We ran PBEsol on Fe3Al2 (Fdd2, no. 43) and found that its mean spin polarisation of a current that phonons alone scatter is 72 %, its largest spin polarisation along any direction of a current that phonons alone scatter is 84 %, its size of the mean spin polarisation of a current that phonons alone scatter is 72 % and its phonon-limited resistivity at 300 K along the best direction is 29.54 μΩ cm.

When BaSrMgAs2 (Cmc21, no. 36) is calculated with HSE06, the calculated least direct gap is 1.71 eV.

When Cd2SiS4 (I-4, no. 82) is calculated with r²SCAN+rVV10, the bulk modulus is 42 GPa.

We ran r2SCAN on ZrCd (P4/nmm, no. 129) and found that its resistivity at 300 K of a square wire 8 nm wide in r2SCAN, with any correction for spin-orbit coupling is 34.8 μΩ cm, its Drude lifetime of the electrons at 300 K in r2SCAN, with any correction for spin-orbit coupling is 8.1 fs, its phonon-limited resistivity at 77 K by Ziman's formula is 5.12 μΩ cm, its plasma energy in r2SCAN, with any correction for spin-orbit coupling is 4.61 eV, its rise of the phonon-limited resistivity with temperature at 300 K in r2SCAN, with any correction for spin-orbit coupling is 0.352 % per K and its ratio of the highest to the lowest resistivity by direction in r2SCAN, with any correction for spin-orbit coupling is 1.50.

We ran r2SCAN on a Ta2Co3Si(11-23) slab (P63/mmc, no. 194) and found that its surface energy is 2.92 J/m2.

In experiments on Cd4GeSe6 (Cc), the density is 5.75 g/cm³ (monoclinic, calculated from X-ray cell). We ran r2SCAN on Cd4GeSe6 (Cc, no. 9) and found that its density is 5.54 g/cm³, its energy above competing phases is 8 meV/atom and its cohesive energy is 2.75 eV/atom.

We ran r2SCAN on Mn5Co6Al (Cmmm, no. 65) and found that its mean ε2 of the transitions between bands from 800 to 2500 nm is 32.6, its mean absorption of a small sphere in water from 700 to 1350 nm is 7.66 μm² per μm³ and its mean absorption of a small sphere in water from 400 to 700 nm is 8.4 μm² per μm³.

When HgPb4 (I4/m, no. 87) is calculated with r2SCAN, the formation energy is 0.01 eV/atom.

When Al4SnO7 (Pmn21, no. 31) is calculated with DD-r²SCANH with spin-orbit coupling, the excess of the least direct gap over the band gap by DD-r2SCANH is 0.40 eV.

In experiments on Cu2MgSnSe4 (tetragonal, I-42m), the density is 5.188 g/cm³ (directly measured density). When Cu2MgSnSe4 (I-4) is calculated with r²SCAN+rVV10, the density is 5.14 g/cm³, the energy above competing phases is 30 meV/atom and the cohesive energy is 3.64 eV/atom.

When Bi2CdO4 (I41/amd, no. 141) is calculated with HSE06, the static dielectric constant is 23.5.

When AgRhS2 (P21/m, no. 11) is calculated with r2SCAN, the formation energy is -0.47 eV/atom.

We ran r²SCAN+rVV10 on a Zr3In(102) slab (P4/mmm, no. 123) and found that its surface energy is 1.70 J/m2.

When Cu3VTe2S2 (Cmm2, no. 35) is calculated with r²SCAN+rVV10, the shear modulus is 26 GPa and the Young's modulus is 65 GPa.

When BaCeN2 (P63/mmc) is calculated with r2SCAN, the lattice thermal conductivity along a at 300 K by the Boltzmann equation in r2SCAN is 2.91 W/(m K), the lattice thermal conductivity along b at 300 K by the Boltzmann equation in r2SCAN is 2.91 W/(m K), the lattice thermal conductivity along c at 300 K by the Boltzmann equation in r2SCAN is 3.14 W/(m K), the free path beyond which half of the heat is carried at 300 K by the Boltzmann equation in r2SCAN is 7.1 nm, the mean lattice thermal conductivity with one isotope of each element at 300 K by the Boltzmann equation in r2SCAN is 2.99 W/(m K) and the share of the heat-carrying phonons' scattering that is by four-phonon collisions at 300 K by the Boltzmann equation in r2SCAN is 9.0 %.

We ran PBEsol on manganese aluminum boride MAB phase (Cmmm, no. 65) and found that its bulk modulus is 240 GPa.

When CdGa9Sb9Se (R3m, no. 160) is calculated with HSE06+D3, the formation energy is -0.23 eV/atom.

We ran r²SCAN+rVV10 on ZrSiTe4 (Cmc21, no. 36) and found that its lattice thermal conductivity along a at 300 K by the Boltzmann equation in r2SCAN is 8.66 W/(m K), its lattice thermal conductivity along b at 300 K by the Boltzmann equation in r2SCAN is 1.17 W/(m K), its lattice thermal conductivity along c at 300 K by the Boltzmann equation in r2SCAN is 3.04 W/(m K), its free path beyond which half of the heat is carried at 300 K by the Boltzmann equation in r2SCAN is 52.4 nm, its mean lattice thermal conductivity with one isotope of each element at 300 K by the Boltzmann equation in r2SCAN is 4.43 W/(m K) and its share of the heat-carrying phonons' scattering that is by four-phonon collisions at 300 K by the Boltzmann equation in r2SCAN is 5.0 %.

When RuTeSe (P213, no. 198) is calculated with r²SCAN+rVV10, the formation energy is -0.47 eV/atom.

We ran r2SCAN on Mn3WO6 (R-3, no. 148) and found that its free path beyond which half of the heat is carried at 300 K by the Boltzmann equation in r2SCAN is 15.7 nm and its share of the heat-carrying phonons' scattering that is by four-phonon collisions at 300 K by the Boltzmann equation in r2SCAN is 11.5 %.

When a scandium digermanide(061) slab (Cmcm, no. 63) is calculated with r2SCAN, the surface energy is 1.01 J/m2.

In experiments on PbBrF (P4/nmm), the volume is 22.10 Å³/atom (diffraction). We ran r2SCAN on matlockite-type lead fluorobromide and found that its volume is 22.5 Å³/atom.

When a TaW3(110) slab (Immm, no. 71) is calculated with r2SCAN, the work function is 4.40 eV.

We ran r²SCAN+rVV10 on Nb2O2(SO4)3 (Pna21, no. 33) and found that its shear modulus is 26 GPa and its Young's modulus is 66 GPa.